Simulation summary

At the MACE-MPA-0 (machine-learned potential) level, 4H-Ag (-1.2% uniaxial strain along [11-20]) shows a cell volume per atom of 18.0 Å³ per atom. In experiments on unstrained Ag (P63/mmc), the volume is 18.04 Å³/atom (diffraction).
At the r2SCAN+D4 level, CaBa$_2$Na$_3$P$_2$Sb [Amm2] shows a cell volume per atom of 28.2 Å³ per atom.
At the LAK level, Ru$_6$TiP$_4$ [P$\bar{6}$m2] shows a cell volume per atom of 13.8 Å³ per atom.
According to PBEsol, Cu$_3$RuTi$_4$ [P4mm] has a cell volume per atom of 14.0 Å³ per atom.
According to PBEsol, AgBi$_4$LaS$_8$ [R3m] has a cell volume per atom of 28.2 Å³ per atom.
According to HSE06, NbPt [P4/mmm] has a cell volume per atom of 15.9 Å³ per atom.
According to PBEsol, Ti$_2$Nb$_3$HfN$_6$ [P3m1] has a cell volume per atom of 10.2 Å³ per atom.
At the PBEsol level, cubic Mg$_2$Si shows a cell volume per atom of 21.1 Å³ per atom. In the lab, it shows a volume of 21.34 Å³/atom (diffraction).
According to r2SCAN+D3(BJ)-ATM, CuCaF$_6$ [R$\bar{3}$] (-0.8% biaxial strain in the (0001) plane) has a cell volume per atom of 12.5 Å³ per atom.
According to GFN1-xTB (tight binding), 3R-NbSe2 [R3m] (+0.5% biaxial strain in the (0001) plane) (remark: doubtful: it relaxed to a cell whose proportions differ from the given one's by over 8%) has a cell volume per atom of 17.8 Å³ per atom. In experiments on unstrained NbSe2 (R3m), the volume is 21.62 Å³/atom (diffraction).
At the MACE-MPA-0 (machine-learned potential) level, ordered Sc$_{0.75}$In$_{0.25}$N [P4/mmm] shows a cell volume per atom of 11.9 Å³ per atom.
At the PET-OMat-S (machine-learned potential) level, Al$_7$Nb [Fm$\bar{3}$m] shows a cell volume per atom of 16.4 Å³ per atom.
At the PET-OMat-S (machine-learned potential) level, Ag2ZnSiS4 [I-4] shows a cell volume per atom of 21.3 Å³ per atom.
At the r2SCAN+rVV10 level, Al$_3$GaBP$_5$ [R3m] shows a cell volume per atom of 18.7 Å³ per atom.
According to r²SCAN, AuRaOF [P4/nmm] has a cell volume per atom of 18.4 Å³ per atom.
According to PBEsol, Mg5CdZn4Sn2 [I4/mmm] (+0.8% biaxial strain in the (001) plane) has a cell volume per atom of 19.4 Å³ per atom.
According to HSE06, ordered In$_{0.8}$Ga$_{0.2}$P [I$\bar{4}$] (-1.5% uniaxial strain along [100]) has a cell volume per atom of 24.4 Å³ per atom.
At the LDA level, AuV$_4$C$_2$S [P$\bar{6}$m2] shows a cell volume per atom of 11.3 Å³ per atom.
According to HSE06, ZnIr$_3$ [I4/mmm] has a cell volume per atom of 13.9 Å³ per atom.
According to r²SCAN, YHf2N3 [P-3m1] (+2% uniaxial strain along [0001]) has a cell volume per atom of 12.6 Å³ per atom.
At the Tersoff (force field) level, GaN (+2% biaxial strain in the (11-20) plane) shows a cell volume per atom of 11.7 Å³ per atom. When unstrained GaN (P63mc) is measured, the volume is 11.52 Å³/atom (diffraction).
According to r²SCAN, Ga4As2BiP [I-4] has a cell volume per atom of 24.1 Å³ per atom.
At the r²SCAN level, ordered In$_{0.5}$Ga$_{0.5}$ [Cmcm] shows a cell volume per atom of 22.4 Å³ per atom.
At the HSE12s level, SrPdAg4 [P-6m2] shows a cell volume per atom of 21.5 Å³ per atom.
According to PET-MAD-S 1.6 (machine-learned potential), HfScMg [I4mm] has a cell volume per atom of 22.9 Å³ per atom.
At the HSE06 level, Sn$_2$Pd [Fm$\bar{3}$m] (-1.5% uniaxial strain along [001]) shows a cell volume per atom of 22.6 Å³ per atom. Experimentally, unstrained Sn2Pd (I41/acd) has a volume of 21.37 Å³/atom (diffraction).
According to PBEsol, GaAl$_2$Sb$_3$ [R3] has a cell volume per atom of 28.9 Å³ per atom.
At the PET-MAD-S 1.6 (machine-learned potential) level, B1 NbC (+1.5% uniaxial strain along [111]) shows a cell volume per atom of 11.4 Å³ per atom. As measured, unstrained NbC (Fm-3m) has a volume of 11.16 Å³/atom (diffraction).
At the LDA level, InCu$_2$Zr [Fm$\bar{3}$m] (at 6 GPa) shows a cell volume per atom of 14.8 Å³ per atom. When InCu2Zr (Fm-3m) at ambient pressure is measured, the volume is 16.15 Å³/atom (diffraction).
At the r²SCAN level, α-Sn [Fd-3m] (-2.4% biaxial strain in the (001) plane) shows a cell volume per atom of 34.5 Å³ per atom. Experimentally, unstrained Sn (Fd-3m) has a volume of 34.19 Å³/atom (diffraction).
According to LDA, Al$_3$PtBa [I4mm] has a cell volume per atom of 21.3 Å³ per atom.
According to HSE12, ZnMg$_2$S$_2$Se [Cmc2$_1$] has a cell volume per atom of 22.8 Å³ per atom.